First-principles data

InGaPSb (Pmm2) by DFT-PBE (remark: without LO-TO splitting) => maximum zone-center phonon frequency (no LO-TO splitting) 288 cm⁻¹
fluorite-type cobalt disilicide (Fm-3m), +1.5% biaxial strain parallel to (001), zero out-of-plane strain by DFT-PBE (remark: without LO-TO splitting) => maximum zone-center phonon frequency (no LO-TO splitting) 314 cm⁻¹
NbP (I41md), -3% biaxial strain in the (110) plane by DFT-PBEsol (remark: without LO-TO splitting) => maximum zone-center phonon frequency (no LO-TO splitting) 419 cm⁻¹ [measured: unstrained NbP (I41md): highest zone-centre phonon = 391 cm⁻¹ (single crystal, Raman at room temperature)]
ordered CuIn<sub>0.5</sub>Ga<sub>0.5</sub>O<sub>2</sub> (P2/m) by DFT-PBEsol (remark: without LO-TO splitting) => maximum zone-center phonon frequency (no LO-TO splitting) 679 cm⁻¹
PdNiZn<sub>2</sub> (Pmmm), [100], [001] shear strain component = +3.6% by DFT-PBE (remark: without LO-TO splitting) => maximum zone-center phonon frequency (no LO-TO splitting) 222 cm⁻¹
InScN2 (P3m1), on the lattice of InAlN2 by DFT-PBEsol (remark: without LO-TO splitting) => maximum zone-center phonon frequency (no LO-TO splitting) 685 cm⁻¹
ordered GeS<sub>0.5</sub>Te<sub>0.5</sub> (Pm) by PET-OMat-S (machine-learned potential) (remark: without LO-TO splitting) => maximum zone-center phonon frequency (no LO-TO splitting) 255 cm⁻¹
V2NbMoO8 (Pm) by PET-OMat-S (machine-learned potential) (remark: doubtful: it relaxed to a cell whose proportions differ from the given one's by over 8%; without LO-TO splitting) => maximum zone-center phonon frequency (no LO-TO splitting) 739 cm⁻¹
HfZrTiO6 (P3m1) by DFT-PBE (remark: without LO-TO splitting) => maximum zone-center phonon frequency (no LO-TO splitting) 608 cm⁻¹
GaAlSb2 (P-4m2), -3% biaxial strain in the (001) plane by RPBE (remark: without LO-TO splitting) => maximum zone-center phonon frequency (no LO-TO splitting) 325 cm⁻¹
Cs<sub>2</sub>RbPb<sub>3</sub>I<sub>9</sub> (P-3m1) by DFT-PBE (remark: without LO-TO splitting) => maximum zone-center phonon frequency (no LO-TO splitting) 119 cm⁻¹
Ta2NbWO8 (C2/m) by PET-OMat-S (machine-learned potential) (remark: without LO-TO splitting) => maximum zone-center phonon frequency (no LO-TO splitting) 678 cm⁻¹
NiPtCu<sub>6</sub> (Fm-3m) by EAM (force field) (remark: without LO-TO splitting) => maximum zone-center phonon frequency (no LO-TO splitting) 294 cm⁻¹
SrSnO2 (P4mm) by DFT (LDA) (remark: doubtful: it relaxed to a cell whose proportions differ from the given one's by over 8%; without LO-TO splitting) => maximum zone-center phonon frequency (no LO-TO splitting) 376 cm⁻¹
Ge<sub>2</sub>Ga<sub>2</sub>Te<sub>5</sub> (P-3m1) by DFT (LDA) (remark: without LO-TO splitting) => maximum zone-center phonon frequency (no LO-TO splitting) 185 cm⁻¹
Al4P2AsSb (Pmm2), +1% uniaxial strain along [010] by DFT-PBEsol (remark: without LO-TO splitting) => maximum zone-center phonon frequency (no LO-TO splitting) 398 cm⁻¹
Tl<sub>2</sub>LiInCl<sub>6</sub> (P4/mmm) by PET-OMat-S (machine-learned potential) (remark: without LO-TO splitting) => maximum zone-center phonon frequency (no LO-TO splitting) 294 cm⁻¹
Ba<sub>2</sub>CuO<sub>2</sub>Cl (R-3m), under biaxial strain of +1% in the (0001) plane by DFT-PBEsol (remark: without LO-TO splitting) => maximum zone-center phonon frequency (no LO-TO splitting) 645 cm⁻¹
B<sub>2</sub>NP (Cmm2), P = 6 GPa by GFN1-xTB (tight binding) (remark: without LO-TO splitting) => maximum zone-center phonon frequency (no LO-TO splitting) 1219 cm⁻¹
ordered InP<sub>0.4</sub>As<sub>0.6</sub> (Imm2), under biaxial strain of -1% in the (010) plane by DFT-PBE (remark: without LO-TO splitting) => maximum zone-center phonon frequency (no LO-TO splitting) 306 cm⁻¹
marcasite-type iron diphosphide by DFT-PBEsol (remark: without LO-TO splitting) => maximum zone-center phonon frequency (no LO-TO splitting) 495 cm⁻¹
HfSi<sub>4</sub>C<sub>5</sub> (R3m) by GFN1-xTB (tight binding) (remark: without LO-TO splitting) => maximum zone-center phonon frequency (no LO-TO splitting) 852 cm⁻¹
iron(II) selenide (P4/nmm) by rev-vdW-DF2 (remark: doubtful; without LO-TO splitting) => maximum zone-center phonon frequency (no LO-TO splitting) 335 cm⁻¹
ZrSiC<sub>2</sub> (R3m) by DFT-PBEsol (remark: without LO-TO splitting) => maximum zone-center phonon frequency (no LO-TO splitting) 764 cm⁻¹
CdI2-type hafnium diselenide, under biaxial strain of -1.5% in the (0001) plane by rev-vdW-DF2 (remark: without LO-TO splitting) => maximum zone-center phonon frequency (no LO-TO splitting) 222 cm⁻¹
GeMo<sub>3</sub>C<sub>3</sub>Sn (P3m1) by PET-OMat-S (machine-learned potential) (remark: without LO-TO splitting) => maximum zone-center phonon frequency (no LO-TO splitting) 674 cm⁻¹
MgZn2S2Se (P3m1) by DFT-PBEsol (remark: without LO-TO splitting) => maximum zone-center phonon frequency (no LO-TO splitting) 356 cm⁻¹
NiSb<sub>3</sub> (Im-3) by DFT-PBE (remark: without LO-TO splitting) => maximum zone-center phonon frequency (no LO-TO splitting) 213 cm⁻¹
Sn2SSe (P4/mmm), +1.6% uniaxial strain along [100], other dimensions held by WC (remark: without LO-TO splitting) => maximum zone-center phonon frequency (no LO-TO splitting) 95 cm⁻¹
MgZrOs<sub>2</sub>C<sub>4</sub> (P4mm) by PET-OMAD-S (machine-learned potential) (remark: without LO-TO splitting) => maximum zone-center phonon frequency (no LO-TO splitting) 1202 cm⁻¹
Ga<sub>5</sub>AlN<sub>6</sub> (P3m1) by DFT-PBE (remark: without LO-TO splitting) => maximum zone-center phonon frequency (no LO-TO splitting) 756 cm⁻¹
FeCo2Pd (P4mm) by PET-OMat-S (machine-learned potential) (remark: without LO-TO splitting) => maximum zone-center phonon frequency (no LO-TO splitting) 245 cm⁻¹